First-principles data

r2SCAN meta-GGA predicts that rock-salt LaS (Fm-3m) (-1.6% biaxial strain in the (001) plane) has a theoretical band gap of 0.00 eV. When unstrained LaS (Fm-3m) is measured, the band gap is 0 eV (a metal, no gap).

revPBE+D3(BJ) predicts that SiO2 (I41/amd) has a theoretical band gap of 6.37 eV. As measured, SiO2 (amorphous, fused silica) has a band gap of 8.7 eV.

GGA-PBEsol gives cubic ordered Sn0.75Si0.25C (P-43m, #215) a theoretical band gap of 1.63 eV.

GGA-PBE predicts that hexagonal niobium(IV) carbide (P63/mmc, #194) has a theoretical band gap of 0.00 eV. In the lab, NbC (Fm-3m) shows a band gap of 0 eV (a metal, no gap).

GGA-PBEsol gives T2-MgAl2C2 (at 8 gigapascals) a theoretical band gap of 1.66 eV.

GGA-PBEsol gives tetragonal RuCu2 (I4/mmm, #139) (constrained to the RuAl2 lattice) a theoretical band gap of 0.00 eV.

GGA-PBE predicts that wurtzite ZnO (P63mc) (+3.6% biaxial strain in the (0001) plane) has a theoretical band gap of 0.91 eV. As measured, unstrained ZnO (P63mc) has a band gap of 3.37 eV (300 K).

HSE06 hybrid DFT predicts that Sc2GaN3 (P-3m1) (on the lattice of Sc2InN3) has a theoretical band gap of 1.97 eV.

r2SCAN meta-GGA predicts that Rb (Im-3m) (+1.6% biaxial strain in the (001) plane) has a theoretical band gap of 0.00 eV. Experimentally, unstrained Rb (Im-3m) has a band gap of 0 eV (a metal, no gap).

GGA-PBEsol gives hexagonal trilithium phosphide (biaxial ε_∥ = +0.5%, (11-20) plane) a theoretical band gap of 0.59 eV.

HSE06@PBE predicts that tetragonal ordered Sn0.5Si0.5O2 (I41md, #109) has a theoretical band gap of 4.29 eV.

GGA-PBEsol gives cubic TaWNbRu (F-43m, #216) a theoretical band gap of 0.00 eV.

GGA-PBEsol gives rhombohedral Pb3CdSe4 (R-3m, #166) (constrained to the Pb3CdS4 lattice) (remark: doubtful: the gap is so narrow that the bands may be crossed or inverted) a theoretical band gap of 0.07 eV.

HSE06@PBE predicts that RbNa3Br4 (Pm-3m) has a theoretical band gap of 4.87 eV.

PBEsol+D3 gives cubic caesium auride (Pm-3m, #221) (-3.6% strain along [001], no Poisson relaxation) a theoretical band gap of 0.56 eV. Experiment gives unstrained CsAu (Pm-3m) an optical gap of 2.5 eV (strong excitonic absorption threshold, weaker absorption at lower energies, optical absorption).

GW (G₀W₀@PBEsol) gives trigonal ordered In0.5Al0.5N (P3m1, #156) a theoretical band gap of 1.86 eV. As measured, In0.5Al0.5N (alloy, wurtzite, P63mc) has an optical gap of 2.56 eV (film, sputtered on sapphire, degenerate n-type 10^20-10^21 cm-3, Burstein-Moss shifted).